We ran r2SCAN meta-GGA on Ca2ZrO3 (space group Immm) and found that its enthalpy of formation is -2.9 eV atom⁻¹.
We ran r2SCAN meta-GGA on Ti4N (space group Pm-3m) and found that its enthalpy of formation is -0.8 eV atom⁻¹.
When PbZr4Se8 (space group R-3m, #166) is calculated with r²SCAN+rVV10, the enthalpy of formation is -1.4 eV atom⁻¹.
We ran DFT (PBEsol) on LaPt5Ge3 (space group Cmcm) and found that its enthalpy of formation is -0.7 eV atom⁻¹.
We ran r²SCAN+rVV10 on Ti5Rh6In (space group P2/m, #10) and found that its enthalpy of formation is -0.8 eV atom⁻¹.
When Rb3AuSn4 (space group Pmmn, #59) is calculated with r²SCAN+rVV10, the enthalpy of formation is -0.4 eV atom⁻¹.
We ran r²SCAN+rVV10 on CaAs2O6 (space group P-31m, #162) and found that its enthalpy of formation is -2.0 eV atom⁻¹.
When Sr3Zr2O7 (space group Ccce, #68) is calculated with HSE06 hybrid DFT, the enthalpy of formation is -3.3 eV atom⁻¹.
We ran DFT (PBEsol) on L12 MgPt3 and found that its enthalpy of formation is -0.6 eV atom⁻¹. Experiment gives it a formation enthalpy of -178 kJ/mol (powder, 298 K, solution calorimetry in tin).
When AlTi2O5 (space group Cmcm, #63) is calculated with r2SCAN meta-GGA, the enthalpy of formation is -3.2 eV atom⁻¹.
We ran r²SCAN+rVV10 on Cd(H2PO3)2·H2O (space group P-1, #2) and found that its enthalpy of formation is -1.5 eV atom⁻¹.
We ran HSE06 hybrid DFT on CdTiTeO6 (space group P312, #149) and found that its enthalpy of formation is -1.8 eV atom⁻¹.
We ran HSE06 hybrid DFT on hedenbergite (CaFeSi2O6) and found that its enthalpy of formation is -2.8 eV atom⁻¹. Experimentally, it has a formation enthalpy of -2843.4 kJ/mol (hedenbergite, 298 K).
We ran r2SCAN meta-GGA on BaLa2ZnS5 (space group I4/mcm, #140) and found that its enthalpy of formation is -2.2 eV atom⁻¹.
When Ga7Ti(BF4)8 (space group P1, #1) is calculated with r2SCAN meta-GGA, the enthalpy of formation is -2.6 eV atom⁻¹.
When ZrCoZn (space group Cmcm, #63) is calculated with r2SCAN meta-GGA, the enthalpy of formation is -0.3 eV atom⁻¹.